Formula, Symmetry, System, Theory, Result, experiment
Na2BiSbO6, R3, (0001) in-plane biaxial strain of -0.5%, r²SCAN, lattice parameter a 5.430 Å; c 15.87 Å; theoretical density 5.810 g/cm3; ⟨dNN⟩ 2.074 Å; shortest Bi–neighbor distance in the first coordination shell 2.095 Å; longest Bi bond length in the first coordination shell 2.140 Å, -
AlGe2TaO6, Fm-3m, at 6 GPa, DFT-LDA, lattice parameter a 7.518 Å; theoretical density 7.021 g/cm3; ⟨dNN⟩ 2.005 Å; shortest Ge–neighbor distance in the first coordination shell 2.659 Å; longest Ge bond length in the first coordination shell 2.659 Å; volumetric strain -2.628 %, -
BaSrFeH6, F-43m, -, GGA-PBEsol, lattice parameter a 7.594 Å; theoretical density 4.351 g/cm3; ⟨dNN⟩ 1.852 Å, -
ZrMo2O8, -, sheet, GGA-PBEsol, lattice parameter a 5.894 Å; ⟨dNN⟩ 1.783 Å; distance between the outermost atomic planes 6.923 Å, -
SnGe3Se4, C2/m, -0.5% biaxial strain in the (001) plane, r²SCAN, lattice parameter a 13.33 Å; b 4.015 Å; c 7.107 Å; theoretical density 5.796 g/cm3; ⟨dNN⟩ 2.749 Å; shortest Sn–neighbor distance in the first coordination shell 2.942 Å, -
HfV, P-6m2, -, GGA-PBEsol, lattice parameter a 3.022 Å; c 4.479 Å; theoretical density 10.75 g/cm3; ⟨dNN⟩ 2.839 Å, -
ZrMoNi6, Pmm2, -, GGA-PBE, lattice parameter a 4.238 Å; b 5.162 Å; c 4.580 Å; theoretical density 8.940 g/cm3; ⟨dNN⟩ 2.500 Å, -
AgHgAsS3, Cc, (010) in-plane biaxial strain of -0.8%, r²SCAN, lattice parameter a 6.644 Å; b 11.42 Å; c 7.781 Å; theoretical density 5.907 g/cm3; ⟨dNN⟩ 2.343 Å; shortest S–neighbor distance in the first coordination shell 2.262 Å, "AgHgAsS3 (Cc): a = 6.643, c = 7.732 Å (X-ray diffraction, on the paper's own axes); unstrained AgHgAsS3 (laffittite, Cc): density 6.11 g/cm³"